Simulation summary

Calculations on Cl3 Hg4 in C2/m, No. 12 with HSE yield a calculated electronic band gap of 2.37 eV.
With r2SCANh, we obtain for Ca1 Hg1 O2 in R-3m, No. 166 a calculated electronic band gap of 3.70 eV.
With HSE, we obtain for cubic cesium calcium iodide a calculated electronic band gap of 4.78 eV.
Calculations on defect chalcopyrite HgGa2S4 in I-4 with r²SCAN yield a calculated electronic band gap of 2.03 eV. As measured, HgGa2S4 (I-4) has a band gap of 2.84 eV (defect chalcopyrite, 298 K).
With HSE, we obtain for potassium tetrahydridozincate (K2ZnH4) in Pnma, No. 62 a calculated electronic band gap of 5.26 eV.
Calculations on In3 Lu2 Y3 in P63/mcm, No. 193 with r²SCAN yield a calculated electronic band gap of 0.00 eV.
With r²SCAN, we obtain for niobium arsenide (NbAs) in I41md, No. 109 a calculated electronic band gap of 0.00 eV. When it is measured, the band gap is 0 eV (a metal, no gap).
With r²SCAN, we obtain for Cd1 In1 Tl2 in Fm-3m, No. 225 a calculated electronic band gap of 0.00 eV.
With HSE, we obtain for NaNbSi2O7·3H2O in P1, No. 1 a calculated electronic band gap of 5.23 eV.
With DD-r2SCANH with spin-orbit coupling, we obtain for Ag1 S2 Y1 in P-421m, No. 113 a calculated electronic band gap of 2.49 eV.
With HSE, we obtain for CsAuSe2 in P4/mbm a calculated electronic band gap of 1.70 eV.
Calculations on Be1 Li2 Si1 in P63/mmc, No. 194 with r²SCAN yield a calculated electronic band gap of 0.00 eV.